Formula; Symmetry; Case; Theory; Computed band-gap energy [eV]; observed
In3Al3P5Sb; P3m1; +3% biaxial strain in the (10-10) plane, other dimensions held; r2SCAN meta-GGA; 0.00; -
NbP; I4₁md, no. 109; -; DFT (PBEsol); 0.00; band gap = 0 eV (non-centrosymmetric tetragonal, metallic, no gap)